{"compound": "CaCuO2", "space_group": "P4/mmm", "system": "-1% biaxial strain in the (100) plane", "method": "PBE+D3(BJ)", "volume [Å³ per atom]": 11.5}
{"compound": "tetragonal SrCa2NSb", "space_group": "P4/mmm", "method": "PET-OMAD-S (machine-learned potential)", "volume [Å³ per atom]": 23.8}
{"compound": "cubic barium fluoride", "system": "uniaxial strain ∥ [001]: -2.4%", "method": "vdW-DF", "volume [Å³ per atom]": 20.2, "measured": "unstrained BaF2 (Fm-3m): volume = 19.86 Å³/atom (diffraction)"}
{"compound": "hexagonal close-packed zirconium", "system": "under 1.5 GPa pressure", "method": "PBE", "volume [Å³ per atom]": 23.0, "measured": "Zr (P63/mmc) at ambient pressure: volume = 23.28 Å³/atom (diffraction)"}
{"compound": "L12 TaCo3", "space_group": "Pm-3m", "method": "PBEsol", "volume [Å³ per atom]": 11.5, "measured": "volume = 12.36 Å³/atom (diffraction)"}
{"compound": "ScYN2", "space_group": "R3m", "method": "PBE", "volume [Å³ per atom]": 16.4}
{"compound": "beta-brass (CuZn)", "space_group": "Pm-3m", "system": "under 12 GPa pressure", "method": "MACE-MPA-0 (machine-learned potential)", "volume [Å³ per atom]": 12.0, "measured": "CuZn (Pm-3m) at ambient pressure: volume = 12.77 Å³/atom (diffraction)"}
{"compound": "rorisite (CaFCl)", "space_group": "P4/nmm", "system": "at 6 GPa", "method": "r²SCAN", "volume [Å³ per atom]": 15.8, "measured": "CaFCl (P4/nmm) at ambient pressure: volume = 17.23 Å³/atom (diffraction)"}
{"compound": "A15 V3Rh", "method": "PBEsol", "volume [Å³ per atom]": 13.1, "measured": "volume = 13.54 Å³/atom (diffraction)"}
{"compound": "hexagonal cesium peroxide", "space_group": "P63/mmc", "method": "PBEsol", "volume [Å³ per atom]": 24.2, "measured": "CsO (Immm): volume = 26.11 Å³/atom (diffraction)"}
{"compound": "TiWC2", "space_group": "P-6m2", "method": "PBEsol", "volume [Å³ per atom]": 10.4}
{"compound": "trigonal ordered ZnS0.5Te0.5", "space_group": "P3m1", "system": "(0001) biaxial strain, ε = +1%", "method": "SCAN", "volume [Å³ per atom]": 24.1}
{"compound": "rock-salt BaS", "space_group": "Fm-3m", "method": "PBEsol", "volume [Å³ per atom]": 31.7, "measured": "volume = 32.58 Å³/atom (diffraction)"}
{"compound": "tetragonal BeZnS2", "space_group": "P-4m2", "method": "LDA", "volume [Å³ per atom]": 16.1}
{"compound": "tetragonal HfTiCN", "space_group": "P4/mmm", "method": "SevenNet-0 (machine-learned potential)", "volume [Å³ per atom]": 11.1}
{"compound": "rhombohedral sodium azide", "space_group": "R-3m", "system": "(0001) biaxial strain, ε = -1.6%", "method": "LDA", "volume [Å³ per atom]": 13.1}